{"formula": "ordered ZnSe0.5Te0.5", "sg": "R3m", "case": "+1% equibiaxial strain in (0001)", "xc": "Stillinger-Weber (force field)", "remark": "without LO-TO splitting", "highest zone-center phonon [cm⁻¹]": 310}
{"formula": "cubic strontium fluoride", "measured": "highest zone-centre phonon = 383 cm⁻¹ (fluorite, 300 K)", "xc": "DFT-PBE", "remark": "without LO-TO splitting", "highest zone-center phonon [cm⁻¹]": 271}
{"formula": "Al4Sr", "sg": "I4/mmm", "case": "+0.8% equibiaxial strain in (100)", "xc": "DFT (LDA)", "remark": "without LO-TO splitting", "highest zone-center phonon [cm⁻¹]": 378}
{"formula": "Bi4GeTe7", "sg": "P-3m1", "case": "-2.25% strain applied along the [1-100] axis", "xc": "rVV10", "remark": "without LO-TO splitting", "highest zone-center phonon [cm⁻¹]": 141}
{"formula": "ScGa2AlO6", "sg": "Cm", "xc": "SevenNet-l3i5 (machine-learned potential)", "remark": "without LO-TO splitting", "highest zone-center phonon [cm⁻¹]": 746}
{"formula": "zinc selenide", "sg": "P4/nmm", "measured": "ZnSe (zinc blende, F-43m): highest zone-centre phonon = 205 cm⁻¹ (powder, 300 K, Raman scattering)", "xc": "r2SCAN+D3(BJ)", "remark": "without LO-TO splitting", "highest zone-center phonon [cm⁻¹]": 246}
{"formula": "L12 Co3Ta", "xc": "EAM (force field)", "remark": "without LO-TO splitting", "highest zone-center phonon [cm⁻¹]": 285}
{"formula": "ordered Hf0.5Zr0.5", "sg": "P-6m2", "case": "at 1.5 gigapascals", "xc": "MACE-MPA-0 (machine-learned potential)", "remark": "without LO-TO splitting", "highest zone-center phonon [cm⁻¹]": 91}
{"formula": "ZrSiO4", "sg": "F-43m", "measured": "ZrSiO4 (zircon, tetragonal, I41/amd): highest zone-centre phonon = 1008 cm⁻¹ (Raman spectroscopy)", "xc": "DFT-PBEsol", "remark": "without LO-TO splitting", "highest zone-center phonon [cm⁻¹]": 1049}
{"formula": "Ag3Au2Ni3Sn4", "sg": "P2/m", "xc": "SevenNet-0 (machine-learned potential)", "remark": "without LO-TO splitting", "highest zone-center phonon [cm⁻¹]": 185}
{"formula": "In4NP2Sb", "sg": "R3m", "xc": "MACE-MPA-0 (machine-learned potential)", "remark": "without LO-TO splitting", "highest zone-center phonon [cm⁻¹]": 516}
{"formula": "BiPPbSn", "sg": "R3m", "xc": "PET-MAD-S 1.6+D3(BJ) (machine-learned potential)", "remark": "without LO-TO splitting", "highest zone-center phonon [cm⁻¹]": 351}
{"formula": "SnWO5", "sg": "Pm", "xc": "PET-OMAD-S (machine-learned potential)", "remark": "without LO-TO splitting", "highest zone-center phonon [cm⁻¹]": 873}
{"formula": "Mg2SSe", "sg": "P3m1", "xc": "DFT-r2SCAN", "remark": "without LO-TO splitting", "highest zone-center phonon [cm⁻¹]": 334}
{"formula": "rhombohedral aluminum carbide", "case": "+3% equibiaxial strain in (0001)", "measured": "unstrained Al4C3 (R-3m): highest zone-centre phonon = 864.4 cm⁻¹ (powder, Raman)", "xc": "vdW-DF", "remark": "without LO-TO splitting", "highest zone-center phonon [cm⁻¹]": 840}
{"formula": "rock-salt titanium carbide", "case": "-0.75% equibiaxial strain in (001)", "xc": "PET-OMat-S (machine-learned potential)", "remark": "without LO-TO splitting", "highest zone-center phonon [cm⁻¹]": 489}
{"formula": "Cd2HgSeTe2", "sg": "I-4m2", "xc": "DFT-PBEsol", "remark": "without LO-TO splitting", "highest zone-center phonon [cm⁻¹]": 167}
{"formula": "cadmium chloride", "sg": "R-3m", "case": "-1% equibiaxial strain in (0001)", "xc": "PBE+D3(BJ)", "remark": "without LO-TO splitting", "highest zone-center phonon [cm⁻¹]": 227}
{"formula": "BeBr2", "sg": "Ibam", "case": "+3% uniaxial strain along [001]", "measured": "unstrained BeBr2 (Ibam): highest zone-centre phonon = 585 cm⁻¹ (powder, Raman spectroscopy)", "xc": "PBE+D3(BJ)", "remark": "without LO-TO splitting", "highest zone-center phonon [cm⁻¹]": 580}
{"formula": "zinc-blende CdSe", "sg": "F-43m", "case": "at 8 GPa", "measured": "CdSe (zincblende, F-43m) at ambient pressure: zone-centre TO phonon = 169 cm⁻¹ (300 K)", "xc": "PET-OMAD-S (machine-learned potential)", "remark": "without LO-TO splitting", "highest zone-center phonon [cm⁻¹]": 206}
{"formula": "AuCu5Sn6", "sg": "P-3m1", "xc": "DFT-PBEsol", "remark": "without LO-TO splitting", "highest zone-center phonon [cm⁻¹]": 246}
{"formula": "Heusler Cu2InLa", "xc": "WC", "remark": "without LO-TO splitting", "highest zone-center phonon [cm⁻¹]": 170}
{"formula": "aluminum niobate", "sg": "I-4m2", "xc": "DFT-PBEsol", "remark": "without LO-TO splitting", "highest zone-center phonon [cm⁻¹]": 699}
{"formula": "Fe2PdPt", "sg": "Pmmm", "xc": "EAM (force field)", "remark": "without LO-TO splitting", "highest zone-center phonon [cm⁻¹]": 244}